Computed values

## ordered Al0.5Ga0.5N (P3m1, #156)
PBE+D2 results
remark: doubtful: it includes the strain energy of another functional's geometry
ΔE_f: -1.1 eV atom⁻¹

## AuSn (Pnma, #62)
GGA-PBEsol results
ΔE_f: -0.2 eV atom⁻¹
measured: AuSn (Δ, P63/mmc): formation enthalpy = -30.45 kJ/mol (273 K)

## HfTa2C3 (Immm, #71), (001) biaxial strain, ε = +0.75%
GGA-PBEsol results
lattice parameter a: 3.201 Å
cell parameter along the b axis: 4.521 Å
c: 9.487 Å
crystal density: 13.95 g/cm^3
mean nearest-neighbour distance: 2.242 Å
smallest first-neighbour distance of tantalum: 2.239 Å

## B1 InN
PBE+D3(BJ) results
remark: without LO-TO splitting
highest-frequency Γ mode without LO–TO splitting: 277 cm^-1
measured: InN (F-43m): highest zone-centre phonon = 457 cm⁻¹ (film, Raman scattering)

## HfHgGa (P-6m2, #187)
PET-OMAD-S (machine-learned potential) results
atomic volume: 19 Å3/atom

## Ti5TaAl2C4 (P3m1, #156), +2.4% (0001) biaxial strain, out-of-plane dimension fixed
GGA-PBEsol results
computed bandgap energy: 0.0 eV

## AuAg12In3 (Pmmm, #47), +1.6% [010] uniaxial strain
r²SCAN results
atomic volume: 18 Å3/atom

## cubic SrF2 (Fm-3m, #225)
GGA-PBEsol results
lowest optical phonon frequency at Γ (imaginary shown as negative): 213.0 cm^-1
one-third of the trace of the high-frequency dielectric tensor: 2.280
orientationally averaged refractive index in the long-wavelength limit: 1.510
refractive index difference n_e − n_o: 0.000
measured: electronic permittivity = 2.07 (fluorite, 80 K), refractive index = 1.433 (at 1050 nm)

## HfSiTe, sheet
optB88-vdW results
lowest optical phonon frequency at Γ (imaginary shown as negative): 54.47 cm^-1

## GdScO3 (P3m1, #156)
GGA-PBEsol results
lattice parameter a: 3.553 Å
c: 5.690 Å
crystal density: 6.678 g/cm^3
mean nearest-neighbour distance: 2.159 Å
measured: GdScO3 (perovskite, Pnma): density = 6.638 g/cm³ (from unit-cell volume)

## KScO2 (R-3m)
LDA results
lowest optical phonon frequency at Γ (imaginary shown as negative): 135.5 cm^-1

## cubic RbCdCl3 (Pm-3m, #221), in the CsCdCl3 lattice
vdW-DF-C09 results
remark: without LO-TO splitting
highest-frequency Γ mode without LO–TO splitting: 245 cm^-1

## w-BN
GGA-PBEsol results
lowest optical phonon frequency at Γ (imaginary shown as negative): 468.4 cm^-1
one-third of the trace of the high-frequency dielectric tensor: 4.635
orientationally averaged refractive index in the long-wavelength limit: 2.153
refractive index difference n_e − n_o: 0.037
measured: BN (cubic, F-43m): electronic permittivity = 4.5 (300 K); BN (hexagonal layered (hBN), P63/mmc): size of the birefringence = 0.9 (single crystal, at 250 nm, optically negative, imaging spectroscopic ellipsometry); BN (phase not stated): refractive index = 2.117 (at 589 nm, cation coordination 4, mean if anisotropic)

## AuCu5Sn6 (C2/m, #12)
GGA-PBEsol results
computed bandgap energy: 0.0 eV

## BAl3As4 (Pm, #6)
GGA-PBE results
atomic volume: 21 Å3/atom

## Cd2ZnS2Se (Imm2), -2.4% biaxial strain in the (010) plane
Stillinger-Weber (force field) results
E(ε) − E(0): 12.26 meV/atom
direction-averaged in-plane stress σ_ip (positive for tension): -3.423 GPa

## moissanite-6H (SiC), relaxed from P63mc
GGA-PBEsol results
total energy with respect to the C2/m structure: -674.6 meV/atom

## GeSi2 (Imm2), at 1 GPa
Tersoff (force field) results
atomic volume: 21 Å3/atom

## Sc2InAl3N6 (Amm2, #38), +2% (001) biaxial strain, out-of-plane dimension fixed
PET-OMAD-S (machine-learned potential) results
E(ε) − E(0): 11.32 meV/atom
direction-averaged in-plane stress σ_ip (positive for tension): 8.436 GPa

## Cu3Hg3P4 (P-43m, #215)
PET-OMAD-S (machine-learned potential) results
lowest optical phonon frequency at Γ (imaginary shown as negative): -84.73 cm^-1

## ordered Hf0.5Zr0.5O2 (P-4m2, #115), +3% [110] uniaxial strain
PET-OMat-S+D3(BJ) (machine-learned potential) results
atomic volume: 11 Å3/atom

## ordered Sn0.5Ge0.5 (C2/m, #12), (001) biaxial strain, ε = +0.75%
GFN1-xTB (tight binding) results
atomic volume: 20 Å3/atom

## BaCaCu2Si2 (Pmm2, #25)
PET-MAD-S 1.6 (machine-learned potential) results
remark: without LO-TO splitting
highest-frequency Γ mode without LO–TO splitting: 328 cm^-1

## ScTlSe2 (R-3m, #166), -1.2% [0001] uniaxial strain
GGA-PBE results
remark: without LO-TO splitting
highest-frequency Γ mode without LO–TO splitting: 255 cm^-1